We ran HSE06 on Co(Cu) in 3R β-CuCNS (25% Co-doped) and found that its calculated largest Eg near the Fermi energy is 2.873 eV, its calculated highest occupied to lowest unoccupied eigenvalue gap is 2.873 eV, its total spin magnetic moment of the cell is 2 μ_B and its highest spin moment of any atom is 1.847 μ_B. Measurements on undoped CuCNS (beta, hexagonal (rhombohedral), R3m) find a band gap of 3.6 eV (powder, UV-visible absorption).
We ran PBEsol on a (110)-oriented surface of CuInSn2 (space group P4/mmm) (slab thickness = 11.3 Å) and found that its average DOS within approximately ±0.2 eV of the Fermi level is 0.496 states/eV per atom.
When Sn substituting for Ti in corundum-type Ti2O3 (space group R-3c) (1 in 16) is calculated with r²SCAN+SOC (remark: doubtful: the average over energy may be far from the value at the Fermi level itself, and can even change the other way), the average DOS within approximately ±0.4 eV of the Fermi level is 0.450 states/eV per atom.
When As(Se) in La2OSeF2 (space group R-3m) (site fraction 1/6) is calculated with r2SCAN, the a is 4.154 Å, the c lattice constant is 44.94 Å, the mean dopant-site bond length (CN = 13) is 3.344 Å and the lattice volume change on a per-atom basis is 0.497 %.
We ran HSE06 on BeHg3TeS3 (space group Amm2) and found that its calculated bandgap energy is 0.86 eV.
When the (001) surface of UMn4P2 (space group P42/mnm) (3.6 Å film) is calculated with r2SCAN (remark: doubtful), the average DOS within approximately ±0.2 eV of the Fermi level is 0.859 states/eV per atom, the spin polarisation of the electronic states near the Fermi level is -41.43 % and the highest spin moment of any atom is 2.325 μ_B.
We ran WC on Si(Al) (site 2 of 2) in defect chalcopyrite cadmium aluminum sulfide (space group I-4) (site fraction 1/10) and found that its calculated largest Eg near the Fermi energy is 2.373 eV and its calculated highest occupied to lowest unoccupied eigenvalue gap is 0.000 eV. When CdAl2S4 (I-4) is measured, the optical gap is 3.94 eV (assuming a direct transition, at 85 K, from optical transmittance and reflectance, on a single crystal).
We ran r2SCAN on neutral Vac(P) in TaNb3As2P2 (space group C2) (supercell size: 32 atoms) and found that its average DOS within approximately ±0.4 eV of the Fermi level is 0.355 states/eV per atom.
When Cu2TiTe3 (space group P21/m) is calculated with rVV10 (remark: without LO-TO splitting), the highest optical phonon frequency at Γ is 257 cm^-1.
We ran PBEsol on Cu(Mn) in L21 MnIr2Ga (site fraction 1/8) and found that its energy of substitution is 0.62 eV.
We ran r2SCAN on Mn2FePdNi2 (space group P4mm) and found that its a is 2.787 Å, its c lattice constant is 9.933 Å, its ρ_calc is 8.381 g/cm3, its mean NN distance is 2.539 Å and its mean bond length at the Ni site for 12-fold coordination is 2.607 Å.
When Zr(Al) in theta-Al2Cu (space group I4/mcm) (6.25% Zr-doped) is calculated with r2SCAN, the average DOS within approximately ±0.4 eV of the Fermi level is 0.290 states/eV per atom.
When In3P2As (space group Pm) is calculated with GFN1-xTB (tight binding), the incompressibility is 63 GPa.
When a (100)-oriented surface of Hf6FeNi (space group I4/mmm) (slab thickness = 6.7 Å) is calculated with HSE06 (remark: doubtful: it includes the strain energy of another functional's geometry), the surface energy σ is 1.82 J/m2.
When a sheet of W2SeTe3 (space group P2/m) (1 layer) is calculated with r²SCAN+rVV10, the electron effective mass m* is 0.35 m_e.
We ran PBEsol on a (110)-oriented surface of TiTaFeCo (space group F-43m) (slab thickness = 6.3 Å) and found that its vacuum work function is 4.44 eV.
When I(Te) (next to 2 Cd and 2 Mg) in ordered Mg0.75Cd0.25Te (space group P-4m2) (site fraction 1/16) is calculated with r²SCAN+D3(BJ), the energy of substitution is 1.35 eV.
When LuCuO2 (space group R-3m) is calculated with PBEsol (remark: without LO-TO splitting), the highest optical phonon frequency at Γ is 685 cm^-1.
We ran vdW-DF3-opt2 on Ti(Sc) in ScRhGe (space group Pnma) (site fraction 1/8) and found that its average DOS within approximately ±0.4 eV of the Fermi level is 0.554 states/eV per atom.
When a (110)-oriented surface of Nb3Ir4Zn (space group P4/mmm) (slab thickness = 4.0 Å) is calculated with HSE06, the vacuum work function is 4.47 eV.
We ran HSE06+D3 on InAlS3 (space group Cmc21) and found that its volume is 22.5 Å^3/atom.
We ran r2SCAN on a (010)-oriented surface of Sc2PdCuAl4 (space group Amm2) (slab thickness = 10.3 Å) and found that its surface energy σ is 1.71 J/m2.
We ran LAK on neutral Vac(Ti) (site 3 of 5) in barium pentatitanate (BaTi5O11) (space group P21/c) (supercell size: 68 atoms) and found that its calculated largest Eg near the Fermi energy is 1.702 eV and its calculated highest occupied to lowest unoccupied eigenvalue gap is 0.850 eV.
We ran r2SCAN on a (110)-oriented surface of lithium chloride (LiCl) (space group F-43m) (slab thickness = 3.8 Å) and found that its EA is 1.36 eV.
When a (11-20)-oriented surface of CdHg3Se2Te2 (space group R3m) (slab thickness = 8.9 Å) is calculated with r2SCAN, the calculated bandgap energy is 1.07 eV.
When ScRu2Bi (space group Fm-3m) is calculated with PBEsol, the ν_VRH is 0.278, the longitudinal sound velocity vl (polycrystalline) is 5.133 km/s, the isotropic aggregate VS is 2.846 km/s and the elastic Debye temperature θD is 370.1 K.
When a (100)-oriented surface of TiMo2Ga2 (space group P4/mbm) (slab thickness = 13.3 Å) is calculated with PBEsol, the average DOS within approximately ±0.2 eV of the Fermi level is 0.708 states/eV per atom.
We ran HSE06 on the (001) surface of CoPTe (space group P21/c) (11.5 Å film) and found that its ionization potential is 5.01 eV.
When a (100)-oriented surface of BaEu2NiO5 (space group Immm) (slab thickness = 3.8 Å) is calculated with HSE06, the net spin moment is 1.56 μB per atom.
We ran HSE06 on Mn(Si) in B20 ruthenium monosilicide (site fraction 1/16) (remark: doubtful: it includes the strain energy of another functional's geometry) and found that its energy of substitution is 2.18 eV.
When a neutral C vacancy in rhodochrosite (MnCO3) (space group R-3c) (40-atom cell) is calculated with WC, the total spin magnetic moment of the cell is 2 μ_B and the highest spin moment of any atom is 4.558 μ_B.
When Mo(V) in ZrV2B2 (space group I4/mmm) (site fraction 1/10) is calculated with r²SCAN+SOC, the average DOS within approximately ±0.4 eV of the Fermi level is 0.443 states/eV per atom.